DFT results

We ran DFT (PBEsol) on ScInN2 (C2/m) and found that its calculated maximum gap around the Fermi energy is 1.438 eV and its calculated highest occupied to lowest unoccupied eigenvalue gap is 1.438 eV. When Cu incorporated on the Ni sublattice in hexagonal perovskite NiRbCl3 (substitution level 1/6) is calculated with hybrid DFT (HSE06) (remark: doubtful), the calculated maximum gap around the Fermi energy is 2.350 eV, the calculated highest occupied to lowest unoccupied eigenvalue gap is 2.350 eV, the total magnetic moment per cell is 9 μB and the highest spin magnetic moment among all atomic sites is 1.624 μB. We ran HSE06@PBE on Zr incorporated on the Hf sublattice in monoclinic HfO2 (25% Zr substitution) and found that its calculated maximum gap around the Fermi energy is 5.788 eV and its calculated highest occupied to lowest unoccupied eigenvalue gap is 5.788 eV. Experimentally, undoped HfO2 (monoclinic, P21/c) has a band gap of 6.0 eV (approximate). We ran r2SCAN0 on a neutral Mg-on-Cd antisite in ordered Mg0.5Cd0.5Se (I-42d) (supercell of 32 atoms) and found that its calculated maximum gap around the Fermi energy is 3.649 eV and its calculated highest occupied to lowest unoccupied eigenvalue gap is 3.649 eV. When Si-I is calculated with hybrid DFT (HSE06), the calculated maximum gap around the Fermi energy is 1.186 eV and the calculated highest occupied to lowest unoccupied eigenvalue gap is 1.186 eV. Measurements on it find a band gap of 1.14 eV (diamond, 298 K). When Ag incorporated on the Mn sublattice in MnCs2Te2 (C2/c) (substitution level 1/6) is calculated with r2SCAN0, the calculated maximum gap around the Fermi energy is 2.500 eV, the calculated highest occupied to lowest unoccupied eigenvalue gap is 1.160 eV, the total magnetic moment per cell is 4 μB and the highest spin magnetic moment among all atomic sites is 4.503 μB. We ran HSE06@PBE on AlInMgO4 (R3m) and found that its calculated maximum gap around the Fermi energy is 4.267 eV and its calculated highest occupied to lowest unoccupied eigenvalue gap is 4.267 eV. We ran hybrid DFT (HSE06) on W3MoSe8 (Pmm2) and found that its calculated maximum gap around the Fermi energy is 1.294 eV and its calculated highest occupied to lowest unoccupied eigenvalue gap is 1.294 eV. When the neutral H interstitial in ordered Mg0.25Cd0.75O (P-43m) (supercell of 32 atoms) is calculated with DFT (PBEsol), the calculated maximum gap around the Fermi energy is 0.290 eV and the calculated highest occupied to lowest unoccupied eigenvalue gap is 0.000 eV. We ran DFT (PBE) on Sb incorporated on the S sublattice (site 1 of 2) in a sheet of ordered GeS0.5Se0.5 (25% Sb substitution) (remark: doubtful: the moment doesn't fit the electron count, so bands are partly filled on this k-mesh) and found that its calculated maximum gap around the Fermi energy is 0.753 eV and its calculated highest occupied to lowest unoccupied eigenvalue gap is 0.000 eV. We ran DFT (PBEsol) on S incorporated on the P sublattice in a sheet of PbPTe3 (substitution level 1/6) and found that its calculated maximum gap around the Fermi energy is 0.602 eV and its calculated highest occupied to lowest unoccupied eigenvalue gap is 0.000 eV. We ran DFT (PBEsol) on ordered Ga0.5Al0.5As0.75P0.25 (Pm) and found that its calculated maximum gap around the Fermi energy is 1.021 eV and its calculated highest occupied to lowest unoccupied eigenvalue gap is 1.021 eV. We ran LAK on SnGeSiN4 (Pm) and found that its calculated maximum gap around the Fermi energy is 2.246 eV and its calculated highest occupied to lowest unoccupied eigenvalue gap is 2.246 eV. When Hg substituting for Sb in a sheet of BiSbTe3 (1 in 4) is calculated with PBE+rVV10L, the calculated maximum gap around the Fermi energy is 0.810 eV and the calculated highest occupied to lowest unoccupied eigenvalue gap is 0.000 eV. We ran AM05 on CdGa2GeN4 (I-4) (under +1.5% of biaxial strain in the (001) plane) and found that its calculated maximum gap around the Fermi energy is 0.982 eV and its calculated highest occupied to lowest unoccupied eigenvalue gap is 0.982 eV. When Sc2YN3 (C2/m) is calculated with mBJ, the calculated maximum gap around the Fermi energy is 1.033 eV and the calculated highest occupied to lowest unoccupied eigenvalue gap is 1.033 eV. We ran DFT (LDA) on a neutral N vacancy defect (next to 3 Ga and 1 In) in ordered In0.2Ga0.8N (I-4) (supercell of 30 atoms) and found that its calculated maximum gap around the Fermi energy is 1.871 eV and its calculated highest occupied to lowest unoccupied eigenvalue gap is 0.000 eV. In the lab, In0.2Ga0.8N (alloy, P63mc) shows a band gap of 2.4 eV (film, 298 K, n-type, corrected for Fermi energy using interpolated electron mass, resonant Raman scattering). We ran PBE0+D3(BJ)-ATM on GeSiN2O (Cm) (under -1.5% of biaxial strain in the (001) plane (on the ordered crystal's own axes)) and found that its calculated maximum gap around the Fermi energy is 6.042 eV and its calculated highest occupied to lowest unoccupied eigenvalue gap is 6.042 eV. When PdK2Cl4 (P4/mmm) is calculated with DFT (PBE), the calculated maximum gap around the Fermi energy is 1.946 eV and the calculated highest occupied to lowest unoccupied eigenvalue gap is 1.485 eV. As measured, it has an optical gap of 1.83 eV (single crystal, 8 K, optical absorption). We ran DFT (PBEsol) on Br incorporated on the O sublattice (site 2 of 3) in Ga2PbO4 (Ama2) (12.5% Br substitution) and found that its calculated maximum gap around the Fermi energy is 3.096 eV and its calculated highest occupied to lowest unoccupied eigenvalue gap is 0.000 eV. We ran AM05 on F substituting for O (next to 2 Si and 1 Ti) in TiSiO4 (Cmmm) (6.25% F) and found that its calculated maximum gap around the Fermi energy is 1.283 eV and its calculated highest occupied to lowest unoccupied eigenvalue gap is 0.000 eV. We ran hybrid DFT (HSE06) on Pt incorporated on the Fe sublattice in mawbyite (H2PbFe2As2O10) (16.7% Pt substitution) (remark: not the ground state; doubtful) and found that its calculated maximum gap around the Fermi energy is 2.071 eV. When a sheet of BiSnSbS4 is calculated with HSE06@PBE, the calculated maximum gap around the Fermi energy is 1.075 eV and the calculated highest occupied to lowest unoccupied eigenvalue gap is 1.075 eV. We ran B3LYP on a neutral N vacancy (site 2 of 4) in Ge2SiN4 (Cc) (28-atom cell) (remark: doubtful: the k-mesh, or the interpolation on it, may be too coarse) and found that its calculated maximum gap around the Fermi energy is 1.402 eV, its calculated highest occupied to lowest unoccupied eigenvalue gap is 0.000 eV, its total magnetic moment per cell is 0.499 μB and its highest spin magnetic moment among all atomic sites is 0.129 μB.